First-principles data

crystal	space group	system	observed	theory	remark	result
Rb₂K₂ZnP₂	R3̄m, No. 166	+2.4% uniaxial strain along [1-100]	-	HSE06	-	c 26.04 angstrom; density 2.398 g cm⁻³; avg. NN distance rNN 2.861 angstrom; shortest Zn–neighbor distance in the first coordination shell 2.216 angstrom; largest Zn–ligand distance in the first coordination shell 2.216 angstrom; average transverse strain -0.535 %
Li₂Lu₂Pd₂SnSi	R3m, No. 160	on the lattice of Li2Lu2Pd2SiGe	-	mTASK	-	directionally averaged hole effective mass (harmonic mean) 0.197 m0
Sr₂AgBi	Pm3̄m, No. 221	-	-	r²SCAN	doubtful	energy relative to the ordered Fm3̄m structure 85.91 meV/atom
C₄Br₆	C2/m, No. 12	-	-	LDA	-	directionally averaged hole effective mass (harmonic mean) 1.161 m0
PbSb₂O₆	P3̄1m, No. 162	at 2.5 GPa	PbSb2O6 (P-31m) at ambient pressure: volume = 14.54 Å³/atom (diffraction)	r²SCAN	-	volume 14 Å³/atom
YbPt₅	P6/mmm, No. 191	-	-	r²SCAN	doubtful: two programs disagree under PBEsol	average DOS within approximately ±0.2 eV of the Fermi level 0.555 states/eV per atom
ZrRuCo₄	F4̄3m, No. 216	-	-	r²SCAN	-	magnetization M 1.2 μB per atom
SrMnAlIn₂	P4/mmm, No. 123	-	-	HSE06	not the ground state; doubtful	average DOS within approximately ±0.2 eV of the Fermi level 0.181 states/eV per atom
C₁₂H₂₈NiP₂Se₄	P2₁/c, No. 14	at 3 GPa	-	rVV10	doubtful	directionally averaged hole effective mass (harmonic mean) 8.490 m0
C₆H₁₁Cl₃O₂	P2₁/c, No. 14	at 2 GPa	-	LDA	-	calculated energy band gap 5.3 eV
Pb4HfZr3S12	Pm	-	-	HSE06	-	volume 25 Å³/atom
TiSi₃O₈	P2/m, No. 10	+1% biaxial strain in the (001) plane	-	GGA-PBEsol	doubtful	electron effective mass m* 1.09 m0
Ba2Na3Se2Te2	I4/mmm	-	-	PET-OMAD-S (machine-learned potential)	-	volume 31 Å³/atom
RuCu₂Al₃	P3̄m1, No. 164	-	-	SevenNet-l3i5 (machine-learned potential)	-	Hill-averaged shear modulus GH 37.02 GPa; Young's modulus (Voigt–Reuss–Hill average) 102.5 GPa; C11 222.8 GPa; C12 129.0 GPa; C13 99.69 GPa; C33 236.0 GPa
TiLi	P4/nmm, No. 129	-	-	WC	doubtful: it includes the strain energy of another functional's geometry	enthalpy of formation 0.1 eV/atom
wurtzite ZnS	P6₃mc, No. 186	+3% biaxial strain in the (11-20) plane	unstrained ZnS (P63mc): volume = 19.81 Å³/atom (diffraction)	GGA-PBEsol	-	volume 20 Å³/atom
Ag2Li2TiS4	I-42m	-	-	LDA	-	electron effective mass m* 1.34 m0
C9H11ClN2O	P-1	-	a = 7.275, b = 8.882, c = 9.323 Å (single crystal, 293 K, single-crystal X-ray diffraction, on the paper's own axes)	HSE06+D3	-	unit-cell edge length a 7.196 angstrom; lattice parameter b 8.846 angstrom; c 8.901 angstrom; density 1.374 g cm⁻³; avg. NN distance rNN 1.128 angstrom; shortest O–neighbor distance in the first coordination shell 0.978 angstrom
tetragonal Mo₂N	-	+1.2% shear strain between [110] and [001]	-	GGA-PBEsol	-	average DOS within approximately ±0.2 eV of the Fermi level 0.677 states/eV per atom; energy relative to the unstrained structure 0.301 meV/atom; tangential stress 0.725 GPa
SnTe₃	Cmcm, No. 63	-	-	HSE06	-	calculated energy band gap 0.0 eV
Ga₃Al₂N₃P₂	Cm, No. 8	-	-	TPSS	-	calculated energy band gap 0.3 eV
TaMoRuCo₄Rh	Amm2, No. 38	+1.5% uniaxial strain along [100]	-	r²SCAN	-	unit-cell edge length a 4.241 angstrom; lattice parameter b 5.232 angstrom; c 9.006 angstrom; density 11.91 g cm⁻³; avg. NN distance rNN 2.524 angstrom; shortest Mo–neighbor distance in the first coordination shell 2.534 angstrom
LuAlO3	R3m	on the lattice of BiAlO3	unstrained LuAlO3 (Pnma): refractive index = 1.94 (single crystal, at 365 nm, Ce-activated)	GGA-PBEsol	-	photon energy at which the absorption coefficient reaches 10 μm⁻¹ 5.016 eV; reflectivity R(λ = 589 nm) 13.73 %; refractive index at a wavelength of 589 nm 2.177; extinction coefficient at 589 nm 0.000; refractive index at a wavelength of 193 nm 2.673; extinction coefficient at 193 nm 1.316
Pd₂AlSn	P2₁/c, No. 14	-	-	HSE06	-	volume 17 Å³/atom
NbWMo₄	Cmmm, No. 65	-	-	vdW-DF-cx	-	volume 16 Å³/atom
Ti₅Mo₄	P3̄m1, No. 164	+2.4% biaxial strain in the (10-10) plane	-	LDA+SOC	-	average DOS within approximately ±0.2 eV of the Fermi level 1.266 states/eV per atom
ScPt2Ag	P4/mmm	-	-	GGA-PBEsol	-	C13 147.4 GPa; C33 275.5 GPa; C44 94.47 GPa; ν_VRH 0.313; polycrystalline longitudinal sound velocity 4.528 km/s; S-wave velocity of the polycrystalline material 2.361 km/s
Tl₂Rb₂TeSe	C2/c, No. 15	-	-	GGA-PBEsol	-	volume 41 Å³/atom
Pb₃BeS₄	P4/mmm, No. 123	-	-	r²SCAN	-	volume 25 Å³/atom
orthorhombic Ag₃Sn	-	-	volume = 18.49 Å³/atom (diffraction)	GGA-PBEsol	-	volume 18 Å³/atom
Ir₅Ni	Cmmm, No. 65	-	-	HSE06	doubtful: it includes the strain energy of another functional's geometry	enthalpy of formation 0.1 eV/atom
Nb₂TaV₂Al	C2/m, No. 12	-	-	AM05	-	average DOS within approximately ±0.2 eV of the Fermi level 0.978 states/eV per atom